DFT results

HSE06@PBE predicts that a (100)-oriented film of Ge3Mg2O8 (film thickness ~10 Å, plane indexed on the ordered lattice, Sn replacing the outermost Mg atoms) has a calculated VBM–CBM gap of 4.56 eV.
r2SCAN meta-GGA gives the (010) surface of WMo2C3 (Cm) (8.7 Å film) a calculated VBM–CBM gap of 0.00 eV.
revPBE predicts that a (10-10) slab of InMg5 (P-62m) (t_film = 9.6 Å) has a calculated VBM–CBM gap of 0.00 eV.
HSE06+D3(BJ) predicts that Cs2YAgF6 (Fm-3m) has a calculated VBM–CBM gap of 5.32 eV.
AM05 gives In2S3 (R-3c) a calculated VBM–CBM gap of 0.23 eV. Experimentally, In2S3 (I41/amd) has a band gap of 1.96 eV.
HSE06 hybrid DFT gives the (001) surface of CdCl2 (Pnnm) (9.7 Å film) a calculated VBM–CBM gap of 3.61 eV. In the lab, bulk CdCl2 (R-3m) shows a band gap of 6.4 eV (single crystal, near-normal-incidence reflectance).
DFT (PBE) predicts that silicon-I has a calculated VBM–CBM gap of 0.61 eV. Measurements on it find a band gap of 1.11 eV (300 K).
DFT (PBE) predicts that a (001) slab of rock-salt lead(II) selenide (t_film = 6.2 Å) has a calculated VBM–CBM gap of 1.33 eV. In experiments on bulk PbSe (Fm-3m), the band gap is 0.27 eV (powder, diffuse reflectance).
DFT (PBE) gives the (111) surface of Nb (Im-3m) (7.6 Å film) a calculated VBM–CBM gap of 0.00 eV. Experimentally, bulk Nb (Im-3m) has a band gap of 0 eV (a metal, no gap).
DFT (PBEsol) gives a (110)-oriented film of AuIn2 (thickness of about 9 Å, with substitution of the outermost Au by Pt) a calculated VBM–CBM gap of 0.00 eV.
AM05 gives CSi5 (Amm2) a calculated VBM–CBM gap of 0.00 eV.
HSE06@PBE predicts that Al2As2GaP (P3m1) has a calculated VBM–CBM gap of 1.93 eV.